{"formula": "GeSiN2O", "sg": "Cm", "case": "(010) surface, 4.5 Å film", "xc": "PET-OMAD-S (machine-learned potential)", "surface formation energy [J m-2]": 2.08}
{"formula": "wurtzite InN", "sg": "P6_3mc", "case": "carbon atom occupying a nitrogen lattice site, 1-in-18 replacement", "xc": "PBEsol+D3", "remark": "doubtful: it includes the strain energy of another functional's geometry", "ΔE_sub [eV]": 3.65}
{"formula": "GeSi2N4", "sg": "P21/m", "case": "(010) surface, 7.5 Å film", "xc": "DFT-PBE", "surface formation energy [J m-2]": 2.38}
{"formula": "Sc2Al2SiO8", "sg": "C2/m", "xc": "SevenNet-0 (machine-learned potential)", "θD^el [K]": 648.0}
{"formula": "CdH2O2", "case": "nitrogen atom occupying an oxygen lattice site in a sheet, 1-in-14 replacement", "xc": "DFT (r2SCAN)", "unit-cell parameter a [Å]": 3.514, "z_max − z_min of the atomic positions [Å]": 4.245, "mean dopant–nearest-neighbour distance [Å]": 1.024, "areal strain based on area per atom [%]": -0.364}
{"formula": "B33 ZrNi", "sg": "Cmcm", "xc": "TPSS", "remark": "doubtful: the average over energy may be far from the value at the Fermi level itself, and can even change the other way", "density of states N(E) averaged over approximately EF ± 0.4 eV [states/eV per atom]": 0.820}
{"formula": "(11-20)-oriented delafossite PdCoO2 surface", "case": "thickness t = 4.3 Å", "xc": "DFT-PBEsol", "density of states N(E) averaged over approximately EF ± 0.2 eV [states/eV per atom]": 0.934}
{"formula": "HfSn2STe2Se3", "case": "nanosheet", "xc": "PET-OMat-S (machine-learned potential)", "mixing energy relative to isostructural HfSn2SSe5 and HfSn2STe5 sheets [meV atom⁻¹]": 11.63}
{"formula": "ordered Mg0.5Zn0.5Ni2O4", "sg": "I-4", "xc": "DFT (LDA)", "remark": "doubtful", "theoretical band-gap energy [eV]": 0.00}
{"formula": "(001)-oriented B20 RuSi surface", "case": "thickness t = 4.7 Å", "xc": "DFT-PBEsol", "WF [eV]": 4.71}
{"formula": "(001)-oriented Ta surface", "sg": "Im-3m", "case": "thickness t = 5.0 Å", "xc": "EAM (force field)", "surface formation energy [J m-2]": 2.03, "measured": "Ta (bcc, Im-3m): mean surface energy = 2.8 J/m²"}
{"formula": "fluorite-type PtAl2", "sg": "Fm-3m", "xc": "revPBE", "ΔHf [eV per atom]": -0.85, "measured": "formation enthalpy = -252 kJ/mol (quoted from the de Boer and Pretorius compilations)"}
{"formula": "karelianite (V2O3)", "case": "(0001) face, thickness t = 9.5 Å", "xc": "DFT-PBEsol", "WF [eV]": 3.30, "measured": "V2O3 (R-3c): work function = 4.9 eV (average for clean surface)"}
{"formula": "InSbSeTe2", "sg": "R3m", "case": "nanosheet, 1-layer", "xc": "PBE+D3(BJ)", "ΔHf [eV per atom]": -0.17}
{"formula": "Ti2ZrN3", "sg": "I4/mmm", "case": "Sn substituting for Ti, 1 in 10", "xc": "DFT (LDA)", "remark": "doubtful: it includes the strain energy of another functional's geometry", "ΔE_sub [eV]": 6.66}
{"formula": "Mg2CdZnO4", "sg": "P3m1", "xc": "DFT-PBE", "effective mass of electrons [m_e]": 0.25}